Simulation summary

SevenNet-0 (machine-learned potential) gives Zr4Ir4Si3Ge (Pm) a Hill shear modulus of 42.68 GPa, an E_Hill of 118.4 GPa, a maximum zone-centre vibrational frequency of the computational cell of 353.8 1/cm, a ΔH_mix relative to ZrIrGe (Pnma) and ZrIrSi (Pnma) of 4.739 meV/atom, a ν_VRH of 0.388 and a longitudinal sound speed in the polycrystalline material of 4.641 km s⁻¹. PET-OMAD-S (machine-learned potential) gives Sc3AsSeS (Imm2) a Hill shear modulus of 52.99 GPa, an E_Hill of 133.5 GPa, a ΔH_mix relative to Sc3AsSe2 (Immm) and Sc3AsS2 (Immm) of 3.696 meV/atom, a ν_VRH of 0.259, a longitudinal sound speed in the polycrystalline material of 5.884 km s⁻¹ and a S-wave velocity of the polycrystalline material of 3.353 km s⁻¹. PET-OMat-S (machine-learned potential) predicts that Zn2Ge2AsSb3 (C2) has a Hill shear modulus of 25.51 GPa, an E_Hill of 64.52 GPa, a maximum zone-centre vibrational frequency of the computational cell of 230.8 1/cm, a ν_VRH of 0.265, a longitudinal sound speed in the polycrystalline material of 3.875 km s⁻¹ and a S-wave velocity of the polycrystalline material of 2.192 km s⁻¹. PBEsol gives M-YTaO4 (C2/c) a Hill shear modulus of 77.68 GPa, an E_Hill of 201.3 GPa, a ν_VRH of 0.295, a longitudinal sound speed in the polycrystalline material of 5.918 km s⁻¹, a S-wave velocity of the polycrystalline material of 3.188 km s⁻¹ and a θD from elastic constants of 461.7 K. In experiments on YTaO4 (P2/c), the Young's modulus is 182 GPa (film, nanoindentation). MACE-MPA-0 (machine-learned potential) gives ZrSc3Co8Al4 (Pm-3m) a Hill shear modulus of 68.39 GPa, an E_Hill of 178.6 GPa, an elastic tensor component C11 of 227.9 GPa, an elastic tensor component C12 of 115.9 GPa, an elastic tensor component C44 of 78.16 GPa and a maximum zone-centre vibrational frequency of the computational cell of 309.8 1/cm. PET-MAD-S 1.6 (machine-learned potential) predicts that Sc5SiSe4 (I4/m) has a Hill shear modulus of 52.76 GPa, an E_Hill of 129.6 GPa, an elastic tensor component C11 of 158.2 GPa, an elastic tensor component C12 of 45.34 GPa, an elastic tensor component C13 of 27.98 GPa and an elastic tensor component C33 of 196.7 GPa. PET-OMat-S (machine-learned potential) gives BaAs3 (C2/m) a Hill shear modulus of 17.34 GPa, an E_Hill of 44.50 GPa, a ν_VRH of 0.283, a longitudinal sound speed in the polycrystalline material of 3.336 km s⁻¹, a S-wave velocity of the polycrystalline material of 1.835 km s⁻¹ and a θD from elastic constants of 197.8 K. PET-OMat-S (machine-learned potential) gives WPt5Zn4 (P4/mmm) a Hill shear modulus of 69.49 GPa, an E_Hill of 185.2 GPa, an elastic tensor component C11 of 307.6 GPa, an elastic tensor component C12 of 104.8 GPa, an elastic tensor component C13 of 152.2 GPa and an elastic tensor component C33 of 226.9 GPa.